Simulation summary

alpha-bismuth selenide, point defect Co_Bi, 1 in 14 by HISS -> computed largest energy gap near the Fermi level 1.281 eV, computed electronic gap between occupied and empty levels 1.281 eV [observed: undoped Bi2Se3 (tetradymite type, R-3m): band gap = 0.28 eV]
SrMg2PtIn in I4mm by WC -> electronic density of states near the Fermi level (within about 0.4 eV) 0.526 states/eV per atom
Ni5O8 in R-3m, point defect O_i⁰, 26-atom cell by PBEsol+DMFT -> largest persistent d-electron local moment in the paramagnet 1.865 μ_B, max. instantaneous d moment 1.910 μ_B
Ta3GeSi5, (001) slab, about 13 Å thick ({0001} on the underlying hexagonal axes), with Pt for the outermost Si by DFT-PBEsol -> E_vac − EF 5.0 eV
Mo4CrW3Mn4Al4 in P-43m by DFT-PBEsol (remark: not the ground state) -> net magnetization 0.4 μ_B/atom
Ba2MgF6 in I4/mmm by DFT-HSE06 -> unit-cell parameter a 4.043 angstrom, c-axis lattice parameter 16.53 angstrom, ρ 5.075 g cm⁻³, mean NN distance 2.245 angstrom, average bond length from Ba to its 12 closest atoms 2.911 angstrom
Ni7Ge2Si in I4/mmm by DFT-PBEsol -> bulk modulus B 190 GPa
Ag2HgSiS4 in I-42m by DFT-HSE06 -> computed largest energy gap near the Fermi level 1.558 eV, computed electronic gap between occupied and empty levels 1.558 eV
PbGe3Sn8S8Te2Se2 in Cm by DFT-PBEsol (remark: doubtful: the gap is so narrow that the bands may be inverted) -> me* 0.20 m₀
Ti5Mo in P-1 by DFT-HSE06 -> electronic density of states near the Fermi level (within about 0.4 eV) 0.807 states/eV per atom
TaNO in C2/m by DFT-PBEsol -> atomic volume 13 Å³ per atom [observed: volume = 13.51 Å³/atom (diffraction)]
ScNiGa2 in Cmcm, (010) surface, 14.2 Å film by DFT-r2SCAN -> electronic density of states near the Fermi level (within about 0.2 eV) 0.537 states/eV per atom